Q: What does r2SCAN+rVV10 give for Sb3AsSe3 [R3m] (+1.2% [1-100] uniaxial strain)?
A: The volume is 31.5 Å³/atom.

Task: estimate the GGA-PBEsol result for Ga5AlN4As2 [P3m1].
Answer: lattice constant a 3.399 Å, lattice constant c 17.47 Å, density 5.526 g/cm³, mean distance to the nearest neighbour 2.020 Å, shortest distance from As to its first shell of neighbours 2.332 Å and longest distance from As to its first shell of neighbours 2.491 Å

Q: What does PET-OMat-S (machine-learned potential) give for Y4Sc2AlInN8 [Pm]?
A: The formation energy is -1.41 eV/atom.

Q: What does GGA-PBEsol give for ordered W0.75Mo0.25Ge0.25Si1.75 [Pm] ((010) biaxial strain, ε = -2%)?
A: The calculated band gap is 0.00 eV.

Q: What does LAK give for NiGe [Pm-3m]?
A: The volume is 13.2 Å³/atom.
As measured, NiGe (Pnma) has a volume of 13.40 Å³/atom (diffraction).

Q: What does MACE-MPA-0 (machine-learned potential) give for Ta6O [C2/m] ((001) biaxial strain, ε = -2%)?
A: The volume is 16.4 Å³/atom.

Q: What does MACE-MPA-0 (machine-learned potential) give for Ta2Ru2Ni3Si8 [R3m]?
A: The shear modulus (Hill average) is 33.96 GPa, the Young's modulus (Hill average) is 95.38 GPa, the elastic constant C11 is 194.4 GPa, the elastic constant C12 is 127.0 GPa, the elastic constant C13 is 161.2 GPa and the elastic constant C33 is 254.9 GPa.

Q: What does MACE-MPA-0 (machine-learned potential) give for Ga6P4SbAs [Pm] ((001) biaxial strain, ε = -1.2%)?
A: The energy relative to the unstrained cell is 3.038 meV/atom and the mean in-plane stress, positive in tension is -1.819 GPa.

Task: estimate the GGA-PBEsol result for simple cubic Sb.
Answer: density of states within about 0.4 eV of the Fermi level 0.562 states/eV per atom

Task: estimate the GGA-PBE result for HfNF [P-1].
Answer: longest distance from F to its first shell of neighbours 2.485 Å

Task: estimate the PBE+U result for Sr2IrMnO6 [P21/c].
Answer: net magnetic moment 0.20 μB/atom

Q: What does r²SCAN give for Zn6SeTe5 [Cm] (remark: doubtful: it includes the strain energy of another functional's geometry)?
A: The formation energy is -0.61 eV/atom.